| Formula | Space group | System | Theory | Remark | Result | lab value |
|---|---|---|---|---|---|---|
| Ca$_{20}$Si$_{8}$O$_{33}$(CO$_{3}$)$_{3}$ | P1, #1 | O interstitial | r²SCAN | - | binding energy E$_{b}$ of one inserted O atom 0.48 eV; ΔV$_{rel}$(O_i) 3.2 Å³ | - |
| VFe$_{3}$B$_{4}$ | Pmm2, #25 | - | r²SCAN | - | mass per unit volume 6.51 g/cm³; decomposition energy (negative if stable) 39 meV atom⁻¹; cohesive energy 5.84 eV per atom; DOS(E$_{F}$) 0.42 per eV per atom | - |
| CoOsO$_{4}$ | C2/m, #12 | - | r²SCAN | - | decomposition energy (negative if stable) 21 meV atom⁻¹ | - |
| TiWO$_{4}$ | P2$_{1}$/c, #14 | - | r²SCAN | - | bulk elastic modulus 254 GPa | - |
| Mn$_{2}$Fe$_{2}$BAs$_{2}$ | I4/m, #87 | - | r²SCAN | - | area-weighted mean surface energy from the Wulff construction 0.90 J m-2; percentage area of the main crystallographic form in the equilibrium habit 68 %; equilibrium morphology flatness 1; elongation of the Wulff shape 1.53; Wulff crystal sphericity 0.85; E$_{form}$ (5 nm NP) -0.121 eV per atom | - |
| cubic calcium metasilicate perovskite | - | - | HSE | - | theoretical energy gap 5.85 eV | - |
| aluminum phosphate | P$\bar{4}$2$_{1}$c, #114 | - | r²SCAN | - | average volume per atom 20.3 Å3/atom | AlPO4 (P3221): volume = 12.88 Å³/atom (298 K, diffraction) |
| HfTa5N10 | Amm2 | - | r²SCAN | - | bulk elastic modulus 243 GPa | - |
| NaLi$_{2}$In$_{3}$Rh$_{4}$F$_{24}$ | R$\bar{3}$, #148 | - | r²SCAN | - | bulk elastic modulus 39 GPa | - |
| YAu$_{3}$Te$_{3}$ | R$\bar{3}$, #148 | - | r²SCAN+rVV10 | - | theoretical E$_{g}$ (direct) 1.21 eV | - |
| Ag$_{16}$AuTa$_{15}$O$_{48}$ | R$\bar{3}$, #148 | - | r²SCANh | - | theoretical energy gap 2.07 eV | - |
| MgAl$_{6}$SiAs$_{8}$ | Pmn2$_{1}$, #31 | - | HSE | - | theoretical E$_{g}$ (with SOC) 1.87 eV | - |
| Ag2BiCuAl4O12 | Pmmm | - | r²SCAN | - | mass per unit volume 6.78 g/cm³; decomposition energy (negative if stable) 46 meV atom⁻¹; cohesive energy 4.93 eV per atom | - |
| Ca2RhH6 | Fm-3m | - | r²SCAN | - | average volume per atom 10.3 Å3/atom | - |
| Mg2SeS | Pnma | gap: HSE06, wavelength: 589, thickness: 500 | r²SCAN with independent particles and HSE06's gap | - | variation of the optical absorption onset with polarisation 0.60 eV; optical absorption coefficient α at 589 nm 0.00 per μm; photovoltaic efficiency limit for an absorber thickness of 500 nm 0.4 %; ε$_{∞}$ (IPA) 4.14; Abbe number V$_{d}$ 20.5 | - |
| Heusler Co$_{2}$TiSn(1 1 0) | Fm$\bar{3}$m, #225 | - | RPBE | on (110), nearest to Co | E$_{ads}$(dissociated NH$_{3}$, adjacent fragments, RPBE) -1.39 eV | - |